Simulation summary

rSCAN run on marcasite-type OsAs2 (remark: doubtful) finished: electron band mass = 0.80 m0
PBEsol run on AlPb3 (space group Pm-3m) finished: cell volume per atom = 27.6 Å³/atom
PBEsol run on half-Heusler ScNiSb (space group F-43m), -2.4% [001] uniaxial strain finished: strain energy per atom = 6.707 meV/atom, uniaxial normal stress (compression negative) = -4.907 GPa
PET-OMAD-S (machine-learned potential) run on BaFe2P2 (space group I4/mmm) finished: arithmetic mean of the Voigt and Reuss shear moduli = 53.99 GPa, VRH-averaged elastic modulus E = 131.7 GPa, elastic tensor component C11 = 183.4 GPa, elastic tensor component C12 = 61.09 GPa, elastic tensor component C13 = 44.95 GPa, elastic tensor component C33 = 87.63 GPa
PBEsol run on Na2HgS2 (space group I4/mmm) (remark: without LO-TO splitting) finished: ω_max(Γ) = 371 1/cm
PBE run on zincblende GaAs (space group F-43m), pressurized to 2 GPa finished: cell volume per atom = 23.0 Å³/atom [lab value: GaAs (F-43m) at ambient pressure: volume 22.59 Å³/atom (diffraction)]
PBEsol run on AlB2-type LuB2 finished: ab-plane ρ × λ = 9.442 10⁻¹⁶ Ω m², ρ0λ along c = 11.48 10⁻¹⁶ Ω m², Poisson's ratio νH in the Hill approximation = 0.128, polycrystalline P-wave velocity = 6.592 km s⁻¹, transverse sound velocity vt of the polycrystalline aggregate = 4.307 km s⁻¹, Debye temperature (elastic) = 634.5 K
optB88-vdW run on Rb4IBr3 (space group Pm-3m) finished: bulk modulus = 14 GPa